Simulation summary

Crystal  Symmetry  System  Method  Volume [Å³/atom]  experiment
CTe2  Pbcn  -1.2% biaxial strain in the (001) plane  r2SCAN+D3(BJ)  34.4  -
monoclinic GeSi13  No. 8  external pressure of 1.5 GPa  Tersoff (force field)  19.9  -
monoclinic ordered LaTa0.5Nb0.5O4  No. 5  -0.75% (100) biaxial strain  SevenNet-l3i5 (machine-learned potential)  14.1  -
cubic InAgLi2  No. 216  -  PET-OMat-S (machine-learned potential)  17.9  volume 17.74 Å³/atom (diffraction)
In2Al6AsPSb6  Cm  -1.5% biaxial strain in the (001) plane  PET-OMat-S (machine-learned potential)  28.9  -
orthorhombic ZrSi3C4  No. 38  -  MACE-MPA-0 (machine-learned potential)  11.9  -
tetragonal Be4CdS2Se3  No. 119  -  r²SCAN  18.0  -
Hf3TiO8  R-3m  at 4 GPa  MACE-MPA-0+D3(BJ) (machine-learned potential)  10.2  -
cubic GaCo2Ge  No. 225  +2.25% uniaxial deformation along [111]  PET-OMat-S (machine-learned potential)  12.3  -
MnCu4Al5  P4/mmm  -  GGA-PBEsol  12.7  -
tetragonal Pd3Sr2Sb4  No. 115  -  GGA-PBEsol  25.0  -
trigonal LaBaNaBr6  No. 143  -  GGA-PBEsol  29.6  -
monoclinic CaCu2SiS3Se  No. 8  -  MACE-MPA-0 (machine-learned potential)  20.7  -
monoclinic C7H8S  No. 4  +2.4% (010) biaxial strain  r2SCAN+D4  10.5  -
orthorhombic RuCrV6  No. 65  external pressure of 10 GPa  r²SCAN  12.4  -
cubic Y2O3  -  -  GGA-PBEsol  14.6  volume 14.87 Å³/atom (diffraction)
tetragonal CoNbTa  No. 125  -  r2SCAN+rVV10  15.2  -
rhombohedral SbN9  No. 148  external pressure of 2 GPa  DFT-LDA  12.2  -
LiTlTiF6  P312  -1.5% biaxial strain in the (0001) plane  SevenNet-0 (machine-learned potential)  16.6  -
trigonal W7Ti2  No. 164  -  GGA-PBEsol  15.5  -
NaBiS2  Cmmm  -  GGA-PBEsol  23.3  -
monoclinic Al3AsS3  No. 8  -  HSE  22.5  -
BaGd2S3  C2/m  -  PET-OMat-S (machine-learned potential)  25.1  -
tetragonal ordered In0.4Ga0.2Al0.4Sb  No. 119  -  GGA-PBEsol  31.2  -
trigonal Fe2RuSr3O9  No. 164  -1% (11-20) biaxial strain  PET-OMat-S (machine-learned potential)  12.3  -
monoclinic LiH3O2  No. 12  +0.75% (001) biaxial strain  DFT-LDA  6.8  unstrained LiH3O2 (C2/m): volume 7.59 Å³/atom (diffraction)
Sc4ZrN5  I4/m  -0.5% biaxial strain in the (100) plane  GGA-PBEsol  11.2  -
Ti9Cd3CN2  P-3m1  -  SevenNet-0 (machine-learned potential)  14.8  -
Mg4ZnS4Se  P1  -  PET-OMat-S (machine-learned potential)  23.2  -
tetragonal RuV7  No. 139  -3% uniaxial deformation along [001]  r²SCAN  13.0  -
hexagonal Ba3As2Sb  No. 189  -  rMS-RPBEl  39.7  -
monoclinic ordered Ge0.8Sn0.2S0.2Te0.4Se0.4  No. 12  -  SevenNet-0 (machine-learned potential)  25.7  -